| Formula | Space group | Case | Method | Remark | Ionization energy [eV] | lab value |
|---|---|---|---|---|---|---|
| Ag4SiSe4 (0 1 0) surface | Cm | 8.8 Å thick | r2SCAN meta-GGA | - | 5.7 | - |
| MgSO4 (1 0 0) surface | I4_1/amd | 9.9 Å thick | LAK | - | 8.3 | - |
| Hf3S4Se2 | - | substitutional vanadium on the Hf site in a sheet, 1-in-12 replacement | HISS | doubtful: the cell isn't fully relaxed | 6.9 | - |
| Na3NbSe4 (0 0 1) surface | I-43m | 14.7 Å thick | DFT (PBEsol) | - | 5.7 | - |
| ZnGa4As4S (11-20) surface | R3m | 6.0 Å thick | r2SCAN meta-GGA | - | 5.4 | - |
| CsZnBr3 | C2/m | (001) surface, 17.4 Å film | DFT (PBEsol) | - | 6.2 | - |
| double perovskite MgLa2ZrO6 (0 1 0) surface | - | 8.6 Å thick | TM | - | 5.6 | - |
| BaCa2P2 (10-11) surface | P-3m1 | 10.8 Å thick | DFT (PBEsol) | - | 3.2 | - |
| BaAs3 (0 1 0) surface | P2_1/c | 7.8 Å thick | HSEsol | - | 4.0 | - |
| BaCdOS (11-20) surface | P6_3mc | 10.4 Å thick | r2SCAN meta-GGA | - | 4.7 | - |
| InGaPSb | P3m1 | (11-20) surface, 4.2 Å film | r²SCAN+D3(BJ) | - | 5.4 | - |
| Hf2SSe3 | Pmn2_1 | 2D slab, thickness 1 layer | optB88-vdW | doubtful | 5.9 | - |
| tetragonal CsAgCl2 (1 0 0) surface | - | 9.9 Å thick | MGGAC | - | 5.7 | - |
| Cu2ZnSiS3Te (0 1 0) surface | Cm | 7.5 Å thick | HSE06 hybrid DFT | - | 6.3 | - |
| NaICl2 (10-10) surface | P6_3/mmc | 3.8 Å thick | vdW-DF3-opt2 | - | 6.0 | - |
| Sr2Cu2ZnO2S2 (1 0 0) surface | I4/mmm | 7.9 Å thick | MS-PBEl | - | 4.0 | - |
| RbSnInCl6 (11-20) surface | P312 | 14.1 Å thick | DFT (PBEsol) | - | 6.6 | - |
| In4NP3 (11-20) surface | P3m1 | 4.0 Å thick | HISS | - | 6.2 | - |
| Rb2NiH4 | - | (100)-oriented film, film thickness ~9 Å, plane indexed on the ordered lattice, F replacing the outermost H atoms | DFT (PBEsol) | - | 4.1 | - |
| CuGa2AsTe2 | - | (100)-oriented film, ~10 Å thick, indexed on the ordered crystal's axes | r2SCAN meta-GGA | - | 4.1 | - |
| CsPdBr3 | C2/c | (110) surface, 12.7 Å film | DFT-LDA | - | 5.1 | - |
| Rb2ZrCl4Br2 (1 0 1) surface | I4/m | 6.0 Å thick | DFT (PBEsol) | - | 6.8 | - |
| RbAgF2 (10-10) surface | R-3m | 5.9 Å thick | r2SCAN meta-GGA | - | 5.1 | - |
| CaZn2P2 (10-11) surface | P-3m1 | 12.3 Å thick | DFT (PBEsol) | - | 4.8 | CaZn2P2 (P-3m1): ionisation energy = 5 eV (powder, photoelectron yield spectroscopy) |
| InGa4NAs4 (0 1 0) surface | Cm | 7.8 Å thick | HSE06 hybrid DFT | - | 5.5 | - |
| In4GaNAs4 (1 0 0) surface | I-4 | 18.2 Å thick | DFT-LDA | - | 5.0 | - |
| ScInN2 (0 1 0) surface | Pmc2_1 | 6.1 Å thick | DFT (PBEsol) | - | 5.3 | - |
| CaZnP | C2/m | (001) surface, 12.5 Å film | PBEsol+D3(BJ) | - | 3.1 | - |
| SnAu2F8 | P-1 | 2D slab, thickness 1 layer | r²SCAN+D3(BJ) | - | 9.3 | - |
| CuGeP2 | - | (110)-oriented film, film thickness ~8 Å, plane indexed on the ordered lattice, As replacing the outermost P atoms | HISS | - | 5.3 | - |
| TlI3 (0 0 1) surface | Pnma | 4.8 Å thick | HSE12 | - | 6.8 | - |
| Cd2Zn3S3Se2 | Imm2 | (100) surface, 7.9 Å film | DFT (PBEsol) | - | 5.8 | - |